Calculated properties

tetragonal C2MoSi in P-4m2, +2% (001) biaxial strain
functional: PET-OMat-S (machine-learned potential)
volume: 11.9 Å³ per atom

monoclinic Se4SnV in P2/m
functional: PBEsol
density of states within about 0.2 eV of the Fermi level: 0.560 states/eV per atom
spin polarisation near the Fermi level: 47.99 %
largest spin moment on one atom: 1.040 μB

trigonal MgO6Zn5 in P3m1, -1% (0001) biaxial strain
functional: PBE0@PBE
computed band gap: 3.43 eV

cubic SrRuO3 in Pm-3m, at 5 GPa
functional: PBE
computed band gap: 0.00 eV
measured: SrRuO3 (Pnma) at ambient pressure: band gap 0 eV (a metal, no gap)

tetragonal Ge6N11Y3 in P4bm, +0.5% (001) biaxial strain
functional: PET-OMAD-S+D3(BJ) (machine-learned potential)
energy relative to the unstrained cell: 0.366 meV/atom
mean in-plane stress, positive in tension: 0.850 GPa

WNb in Pm-3m
functional: PBE
remark: without LO-TO splitting
highest zone-center phonon frequency: 228 cm⁻¹

monoclinic ordered Hf0.25Ti0.75Si0.5Ge0.5 in Pm, P = 4.5 GPa
functional: PBEsol
computed band gap: 0.00 eV

hexagonal Co2Ge2PdRu in P-6m2, P = 10 GPa
functional: PBE
remark: doubtful
net magnetic moment: 0.27 μB per atom

dhcp Mg
functional: PBEsol
volume: 22.6 Å³ per atom

2H-CuAlO2 in P63/mmc, -1.2% biaxial strain in the (0001) plane
functional: PBEsol
remark: without LO-TO splitting
highest zone-center phonon frequency: 849 cm⁻¹
measured: unstrained CuAlO2 (rhombohedral delafossite, R-3m): highest zone-centre phonon 767.2 cm⁻¹ (Raman spectroscopy)

tetragonal ordered LuSc0.5In0.5N2 in I-4m2, under biaxial strain of -2.25% in the (110) plane, other dimensions fixed
functional: PBEsol
energy relative to the unstrained cell: 20.62 meV/atom
mean in-plane stress, positive in tension: -11.76 GPa

orthorhombic I3PbTl in Cmcm, strained +3% in shear between [001] and [100]
functional: PBEsol
computed band gap: 2.07 eV
measured: unstrained I3PbTl (Cmcm): band gap 2.3 eV (indirect)

LaScAl2O6 in R32
functional: PBE
formation energy: -3.33 eV per atom

cubic AgNi2Sn in Fm-3m
functional: r2SCAN
density of states at the Fermi level: 0.528 states/eV per atom
mean Fermi velocity: 6.665 10⁵ m/s

hexagonal ordered InSe0.5S0.5 in P-6m2
functional: PBE+D3(BJ)
lowest optical phonon at the zone centre (negative if imaginary): 20.13 cm⁻¹

orthorhombic MoO9W2 in Cmmm, -2% (001) biaxial strain
functional: WC
remark: doubtful: the gap is so narrow that the bands may be crossed or inverted
computed smallest direct gap: 1.017 eV

cubic BiBr6Cs2Tl in Fm-3m, under biaxial strain of -2.4% in the (001) plane, other dimensions fixed
functional: HSE06@PBE
computed band gap: 1.88 eV

trigonal Al3Ga2N6Y in P3m1, +2% (11-20) biaxial strain
functional: GLLB-SC
computed smallest direct gap: 3.413 eV

tetragonal BiF2H in P4/mmm
functional: SevenNet-l3i5 (machine-learned potential)
formation energy: -1.43 eV per atom

tetragonal ordered CdS0.6Se0.4 in I-4m2
functional: PBEsol
elastic Debye temperature: 202.4 K

trigonal PtS2 in P-3m1, -0.5% [11-20] uniaxial strain
functional: PBE+D3(BJ)
volume: 17.3 Å³ per atom
measured: unstrained PtS2 (P-3m1): volume 18.26 Å³/atom (diffraction)

orthorhombic ScSi2Yb in Amm2, +1.5% (100) biaxial strain
functional: PBEsol
remark: doubtful: the average over energy may be far from the value at the Fermi level itself, and can even change the other way
density of states within about 0.2 eV of the Fermi level: 1.187 states/eV per atom
mean Fermi velocity: 1.862 10⁵ m/s

tetragonal AlAs3Ga2 in P-4m2, +3% (110) biaxial strain
functional: PBEsol
mean electron effective mass: 0.04 electron masses

cubic F6NaRbTi in F-43m
functional: PBE
remark: doubtful
hole mass (harmonic mean over directions): 5.521 m_e